C18H8B2N4O4 (P-1): calculated and measured properties

Volume. Calculations give 11.07 Å³/atom with rVV10, 11.43 Å³/atom with HSE06+D3(BJ), 10.92 Å³/atom with r2SCAN+rVV10, 10.54 Å³/atom with CHGNet 0.3.0+D3(BJ) (machine-learned potential) and 11.08 Å³/atom with r2SCAN+D3(BJ). Experiment gives 11.64 Å³/atom (173 K, diffraction).